How well do first-principles methods describe orthorhombic NbO(PO4) (Pnma)?

Volume
- expt.: 14.25 Å³/atom (diffraction)
- calculated, r²SCAN: 14.62 Å³/atom
- calculated, PBEsol: 14.63 Å³/atom
- calculated, MACE-MPA-0+D3(BJ) (machine-learned potential): 15.08 Å³/atom
- calculated, PET-OMat-S+D3(BJ) (machine-learned potential): 15 Å³/atom